First-principles data

crystal, symmetry, system, theory, remark, result, lab value
ZrSnSSe3, -, "two-dimensional (2D) nanosheet, +2.4% uniaxial strain along a shortest lattice vector", rSCAN, doubtful, electron work function 6.32 eV, -
MgZn3O4, "Amm2, No. 38", "-3.6% uniaxial strain along [010], other dimensions held", DFT-PBEsol, -, theoretical minimum direct energy gap 1.149 eV, "MgZn3O4 (alloy, P63mc): band gap 3.83 eV (film, optical absorption)"
Zr2MoRu3Si3, "Amm2, No. 38", +0.75% biaxial strain in the (001) plane, DFT-PBEsol, -, average volume per atom 15.1 Å³ per atom, -
CsRbMnH6, F-43m, -, DFT-PBEsol, -, conduction-band effective mass 2.92 m₀, -